DFT results

| Crystal | Space group | Case | expt. | Method | Remark | Computed energy gap [eV] |
|---|---|---|---|---|---|---|
| tetragonal BaTiO3 | P4mm | +3.6% shear strain between [110] and [001] | unstrained BaTiO3 (perovskite, P4mm): band gap 3.3 eV (approximate) | PBE0 | doubtful: the cells may differ in a second way, such as a distortion that only some of them made, so their differences needn't come from the stated change | 4.31 |
| ZrS2 | - | nanosheet | - | GGA-PBE | - | 1.19 |
| cubic RbCdF3 | - | - | - | HSE | - | 5.16 |
| 2H-WSe2 | P63/mmc | -2.4% uniaxial strain along [0001] | unstrained WSe2 (P63/mmc): band gap 1.16 eV (single crystal, indirect, photocurrent spectroscopy) | r²SCAN | - | 0.86 |
| orthorhombic TiSi2O6 | C222 | +3% biaxial strain in the (001) plane | - | GGA-PBE | - | 4.03 |
| Si2CGe | P3m1 | +0.75% uniaxial strain along [1-100] | - | rev-vdW-DF2 | - | 0.00 |
| rhombohedral Ga4PAs3 | R3m | -4.5% uniaxial strain along [0001] | Ga4PAs3 (alloy, F-43m): band gap 1.72 eV (film, photoluminescence) | HSE03 | - | 0.84 |
| hcp La | P63/mmc | - | La (Fm-3m): band gap 0 eV (a metal, no gap) | r2SCAN+rVV10 | - | 0.00 |
| tetragonal HfZrO4 | P-4m2 | +3% biaxial strain in the (100) plane, other dimensions held | - | LAK | - | 4.84 |
| Mn2GaAl2Pb | P4mm | on the lattice of Mn2GaAl2Ge | - | GGA-PBE | - | 0.00 |
| cubic Mg4GeSiO8 | F-43m | on the lattice of Mg4SnSiO8 | - | SCAN | - | 4.11 |
| Al5P4Bi | I-4 | - | - | GGA-PBEsol | - | 1.15 |